Calculated properties

monoclinic CoGe2I6 (#12)
functional: r2SCAN+rVV10
min. optical phonon freq. at Γ (imag. as negative): 34.00 1/cm

tetragonal Y4Ti4Si3Ge (#107)
functional: DFT-PBEsol
remark: without LO-TO splitting
highest optical phonon frequency at Γ: 312 1/cm

monoclinic Ca2ZrTiO6 (#12)
functional: SevenNet-l3i5 (machine-learned potential)
shear modulus (VRH average): 81.71 GPa
VRH Young's modulus: 209.7 GPa
Poisson's ratio (Voigt–Reuss–Hill average): 0.283
aggregate compressional wave velocity V_P: 8.038 km/s
aggregate shear-wave velocity V_S: 4.420 km/s
Debye temperature Θ_D from the average sound velocity: 631.8 K

W3P2N (R32)
functional: DFT-r2SCAN
calculated density: 13.21 g/cm^3
average nearest-neighbor distance: 2.350 Å
a-axis lattice constant: 5.442 Å
c lattice constant: 9.224 Å
average nearest-neighbor distance around N (CN = 6): 2.330 Å
average nearest-neighbor distance around P (CN = 6): 2.409 Å

marcasite-type OsSb2
functional: DFT-PBEsol
Debye temperature Θ_D from the average sound velocity: 344.5 K

tetragonal YVO4 (#125)
functional: SCAN
remark: doubtful: it includes the strain energy of another functional's geometry
heat of formation: -3.31 eV atom⁻¹

1T-PtS2 (P-3m1)
functional: rVV10
mean atomic volume: 19.1 A^3/atom
experiment: volume = 18.26 Å³/atom (diffraction)

trigonal In6PAs4Sb (#156)
functional: PET-MAD-S 1.6 (machine-learned potential)
remark: without LO-TO splitting
highest optical phonon frequency at Γ: 302 1/cm

AlPbO3 (P-31m), -0.5% uniaxial strain along [11-20]
functional: DFT-HSE06
mean atomic volume: 14.7 A^3/atom

monoclinic Mo2WSe6 (#8), at a pressure of 1.5 GPa
functional: rVV10
remark: without LO-TO splitting
highest optical phonon frequency at Γ: 324 1/cm

Mg2Sn2GeO8 (C2)
functional: r2SCAN+D3(BJ)-ATM
remark: doubtful: it includes the strain energy of another functional's geometry
heat of formation: -2.17 eV atom⁻¹

monoclinic Ba2CaNbO6 (#12), -1.5% [100] uniaxial strain
functional: DFT-r2SCAN
average DOS within approximately ±0.2 eV of the Fermi level: 0.931 states/eV per atom
energy difference ΔE with respect to the unstrained lattice: 1.620 meV/atom
σ_uniaxial (tensile > 0): -2.208 GPa